formula; space group; case; theory; remark; result; lab value
WZr2Hf2C5; #166; -; DFT-PBE; -; "length of lattice vector a 3.257 Å; unit-cell edge length c 40.00 Å"; -
MoRe2O9; #164; -; optB88-vdW; -; atomic volume 13.7 Å³/atom; -
SnIn (110); #123; film 11.7 angstroms in thickness; MACE-MPA-0 (machine-learned potential); -; E_surf 0.34 J/m2; -
PtSnS2TeSe; #6; -; PBE+D3(BJ); -; atomic volume 22.2 Å³/atom; -
A15 PbNb3; -; -; PET-OMat-S (machine-learned potential); doubtful: the cell is unstable against strain in DFT; "elastic constant C11 168.4 GPa; elastic constant C12 114.8 GPa; elastic constant C44 -1.60 GPa"; -
TiGeSi (110); #43; film 8.5 angstroms in thickness; DFT-PBEsol; -; work function 4.27 eV; -
Ba2P (10-11); #166; film 15.6 angstroms in thickness; SevenNet-0 (machine-learned potential); -; E_surf 0.33 J/m2; -
FeSi-type RuSi; P213; Fe substituting for Ru, 12.5% Fe; revPBE; -; "calculated width of the largest electronic gap close to EF 0.210 eV; calculated energy gap between occupied and unoccupied states 0.210 eV"; undoped RuSi (P213): band gap 0.31 eV (activated resistivity)
hcp Mg; P63/mmc; -; DFT-PBEsol; -; atomic volume 22.5 Å³/atom; volume 23.79 Å³/atom (diffraction)
CsH2PO4; P21/m; -; DFT-PBE; -; mean bond length at the Cs site for 4-fold coordination 3.220 Å; -
2H-WSSe; P63mc; -; rev-vdW-DF2; -; hole effective mass (harmonic mean over directions) 0.706 mₑ; -
SnGeSi (001); #12; H-capped slab of thickness 16.0 Å; DFT-PBE; -; ionisation energy 4.44 eV; -